| Formula | Symmetry | System | Functional | Remark | Result | experiment |
|---|---|---|---|---|---|---|
| tetragonal Ca₂H₂ClBr | P4mm, no. 99 | - | optB88-vdW | - | ΔEf -1.8 eV/atom | - |
| GaS | - | free-standing 2D crystal, uniaxial ΔL/L0 = +6% along the in-plane direction orthogonal to a shortest lattice vector | PBE | - | E_strained − E_unstrained 22.15 meV atom⁻¹; uniaxial stress as force per unit width (positive for tension) 4.102 N/m | - |
| SnSiO4 | Pmn21 | Pm order with 33% unlike pairs | HSE06 | - | calculated energy gap 3.9 eV | - |
| orthorhombic Fe₃Ni₄Hg | Pmmm, no. 47 | under biaxial strain of -0.8% in the (001) plane | vdW-DF-cx | - | magnetization M 1.3 Bohr magnetons per atom | - |
| trigonal ordered Sn₀.₅Si₀.₅C | P3m1, no. 156 | - | PET-MAD-S 1.6 (machine-learned potential) | - | cell volume per atom 13 Å³/atom | - |
| cubic Nb₆InSn | Pm3̄, no. 200 | - | PBEsol | doubtful: it includes the strain energy of another functional's geometry | ΔEf -0.1 eV/atom | - |
| tetragonal ordered Li₃OCl₀.₅Br₀.₅ | P4/mmm, no. 123 | - | r2SCAN+D4 | doubtful | electron effective mass 0.43 mₑ | - |
| hexagonal Ta₃SnTe₆ | P6₃/mcm, no. 193 | - | MACE-MPA-0 (machine-learned potential) | - | elastic constant C44 16.70 GPa; Voigt-Reuss-Hill Poisson ratio ν_VRH 0.239; longitudinal sound velocity vl (polycrystalline) 2.808 km s⁻¹; transverse elastic wave velocity in the polycrystal 1.645 km s⁻¹; Debye temperature ΘD from the average sound velocity 175.4 K | - |
| rhombohedral PdAu | R3̄m, no. 166 | under biaxial strain of +1.5% in the (101̄0) plane | r²SCAN | - | near-Fermi-level density of states (DOS, window half-width ≈ 0.2 eV) 0.570 states/eV per atom; mean Fermi speed 5.606 10⁵ m/s | - |
| trigonal SrBi₂O₆ | P3̄1m, no. 162 | -3% strain applied along the [0001] axis | PBEsol | - | cell volume per atom 16 Å³/atom | unstrained SrBi2O6 (P-31m): volume = 15.77 Å³/atom (diffraction) |
| monoclinic NaBiTi₂O₆ | C2/m, no. 12 | under biaxial strain of -1% in the (100) plane | r²SCAN | doubtful | directionally averaged hole effective mass (harmonic mean) 1.852 mₑ | - |
| cubic TiMoSi | F4̄3m, no. 216 | - | MACE-MPA-0 (machine-learned potential) | without LO-TO splitting | top zone-centre optical mode 253 1/cm | - |
| cubic ordered AcZn₀.₅Hg₀.₅ | Fm3̄m, no. 225 | - | r²SCAN | - | near-Fermi-level density of states (DOS, window half-width ≈ 0.2 eV) 1.023 states/eV per atom; modulus of rigidity (Hill average) 22.72 GPa; VRH-averaged elastic modulus E 58.68 GPa; elastic constant C11 70.97 GPa; elastic constant C12 34.78 GPa; elastic constant C44 26.46 GPa | - |
| B1 TaC | - | - | PBEsol | - | cell volume per atom 11 Å³/atom | volume = 11.04 Å³/atom (diffraction) |
| Bi2Sb2S3Te2Se | - | sheet | PBEsol | - | unit-cell edge length a 3.998 angstrom; cell length b 14.42 angstrom; mean nearest-neighbor separation 2.680 angstrom; geometric thickness (center to center of the outermost atoms) 6.967 angstrom | - |
| monoclinic PtNiO₄ | C2/m, no. 12 | under biaxial strain of -3% in the (100) plane | rev-vdW-DF2 | - | cell volume per atom 11 Å³/atom | - |
| monoclinic PdAu₄Cu₃Sn₄ | C2/m, no. 12 | -0.8% strain applied along the [010] axis | LDA | - | cell volume per atom 17 Å³/atom | - |
| rhombohedral LiAsF₆ | R3̄, no. 148 | under biaxial strain of +2% in the (101̄0) plane | PBE | - | E_strained − E_unstrained 0.416 meV atom⁻¹; direction-averaged in-plane stress σip (positive for tension) 0.925 GPa | - |
| rhombohedral LaYAl₂O₆ | R32, no. 155 | under biaxial strain of +2.4% in the (0001) plane | PBEsol | - | relative change in the (0001) interplanar spacing -1.141 % | - |
| fcc Cu | - | - | PBEsol | - | elastic constant C44 93.86 GPa | C44 = 75.1 GPa (fcc, single crystal, 298 K) |
| hexagonal Sc₂AlP₃ | P6̄m2, no. 187 | in the unit cell of Sc₂AlAs₃ | PBE | - | calculated energy gap 0.0 eV | - |
| rutile-type SiO₂ | - | [110] axis strained by +4.5%, remaining dimensions unchanged | PBEsol | - | total (electronic + ionic) dielectric constant 15 | unstrained SiO2 (amorphous): static permittivity = 3.9 (298 K) |
| cubic MnTe₂ | Fd3̄m, no. 227 | - | PET-OMat-S (machine-learned potential) | without LO-TO splitting | top zone-centre optical mode 226 1/cm | MnTe2 (Pa-3): highest zone-centre phonon = 183 cm⁻¹ (single crystal, polarised Raman scattering) |
| trigonal ordered In₀.₅Ga₀.₅N | P3m1, no. 156 | external pressure of 6 GPa | GW (G0W0 from PBE) | - | calculated energy gap 1.0 eV | In0.5Ga0.5N (alloy, wurtzite, P63mc): band gap = 1.75 eV (film, 295 K, optical absorption) |